First-principles data

Crystal, Space group, Case, Theory, Remark, Result, lab value
InAl2BP4, P3m1, -, HISS, -, theoretical minimum vertical band gap 1.234 eV, -
aluminum niobate, P2/c, -, r2SCAN+D3(BJ)-ATM, -, lowest ω_opt(Γ) (< 0 if imaginary) 157.2 cm⁻¹; average ε_∞ 4.637; n_∞ (orientational average) 2.154, -
ordered In0.25Ga0.75Te0.5S0.5, P3m1, -, DFT (LDA), without LO-TO splitting, highest Γ-point phonon frequency 301 cm⁻¹, -
CoW, Pm-3m, using the CoFe cell parameters, hybrid DFT (HSE06), -, magnetic moment per atom 1.14 μB per atom, -
YCuSnSeS2, Cc, -, DFT (r2SCAN), -, static k value 22.4, -
Au2ZnGa2, P-3m1, -, HSE12s, -, DOS within ~0.2 eV of E_F 0.140 states/eV per atom, -
Sc4InN2S, P-6m2, -, PET-MAD-S 1.6 (machine-learned potential), -, isotropic shear modulus μ (Hill approximation) 92.03 GPa; E_VRH 213.9 GPa; c11 232.0 GPa; c12 45.35 GPa; c13 41.51 GPa; c33 229.6 GPa, -
gallium antimonide, -, sheared by +3.6% between the [001] and [110] axes, PBE0, -, theoretical electronic band gap 1.30 eV, "unstrained GaSb (cubic, F-43m): band gap 0.72 eV (300 K)"
NiCo2SiGe, P-6m2, at p = 6 GPa, DFT-PBEsol, -, ρ(300 K) 13.7 micro-ohm cm, -
CdHg2Zn2Se5, R3m, -, DFT-PBEsol, -, lowest ω_opt(Γ) (< 0 if imaginary) 18.78 cm⁻¹, -
ordered Ba0.8Ca0.2Te, I4/mmm, +2.4% biaxial (110) strain at constant perpendicular cell length, hybrid DFT (HSE06), -, avg. NN distance r_NN 3.414 angstrom; smallest first-neighbour distance of tellurium 3.327 angstrom; distance from tellurium to the furthest atom in its first coordination sphere 3.682 angstrom, -
ordered In0.75Al0.25P, R3m, sheared by +2.25% between the [11-20] and [0001] axes, DD-PBE0, -, theoretical minimum vertical band gap 1.711 eV, "In0.75Al0.25P (alloy, P63mc): band gap 2.05 eV (nanostructure, 300 K, cathodoluminescence)"
Ba2MgSb2, Cmc21, -, r2SCAN+D3(BJ), -, V/N 38.0 Å³ per atom, -
PbCd5S6, R3, -, PBEsol+D3(BJ), -, formation energy per atom -0.61 eV/atom, -
Ba2N2Cl, C2/c, -, hybrid DFT (HSE06), -, DOS within ~0.2 eV of E_F 0.150 states/eV per atom, -
ordered Mg0.5Zn0.5S0.25Se0.75, Pmm2, -, DFT-PBEsol, -, static k value 8.6, -
HfV3P2, I4mm, under biaxial strain of -0.75% in the (110) plane, DFT-PBEsol, -, DOS within ~0.2 eV of E_F 0.784 states/eV per atom; energy relative to the unstrained structure 2.332 meV per atom; mean biaxial stress (tension positive) -3.722 GPa, -
SrVF6, R-3m, -, LDA+U, -, magnetic moment per atom 0.12 μB per atom, -
TaPtGe, P21/m, -, BEEF-vdW, -, DOS within ~0.2 eV of E_F 0.418 states/eV per atom, -
hexagonal magnesium boron nitride, -, under biaxial strain of +0.8% in the (10-10) plane, DFT-PBEsol, -, lowest ω_opt(Γ) (< 0 if imaginary) 50.84 cm⁻¹, -
CaCdCu4, F-43m, -, MS2, -, theoretical electronic band gap 0.00 eV, -
CsBrF2, Pnnm, under biaxial strain of +0.5% in the (010) plane, DFT-PBEsol, -, lowest ω_opt(Γ) (< 0 if imaginary) 25.40 cm⁻¹; average ε_∞ 2.372; n_∞ (orientational average) 1.540, -
ordered Cd0.5Mg0.5Se, Pmc21, -, HSE12s, -, theoretical minimum vertical band gap 2.614 eV, -
SrCa2O3, P-3m1, at p = 6 GPa, AM05, -, theoretical electronic band gap 3.34 eV, -
Na2MgCl4, Cmmm, -, r2SCAN+D3(BJ), -, theoretical electronic band gap 6.20 eV, -
Rb2ScInI2Br4, P-1, -, DFT-PBEsol, doubtful, electron band mass 0.96 m_e, -
In3AlAs4, P3m1, +1.5% biaxial strain in the (0001) plane, hybrid DFT (HSE06), -, lowest ω_opt(Γ) (< 0 if imaginary) 39.66 cm⁻¹, -
Sn5Si2C, P3m1, -, DFT (r2SCAN), -, formation energy per atom 0.42 eV/atom, -
LaNiGe3, I4mm, -, DFT-PBEsol, -, V/N 18.3 Å³ per atom, -
LaBN2, R-3m, under biaxial strain of -0.75% in the (10-10) plane, hybrid DFT (HSE06), -, theoretical electronic band gap 3.69 eV, -
BeHg3S2Se2, Fmm2, -, SevenNet-0+D3(BJ) (machine-learned potential), -, V/N 23.8 Å³ per atom, -
TiP2O6F2, P-3m1, under biaxial strain of +1.5% in the (0001) plane, HSE06+D3, -, lowest ω_opt(Γ) (< 0 if imaginary) 56.65 cm⁻¹, -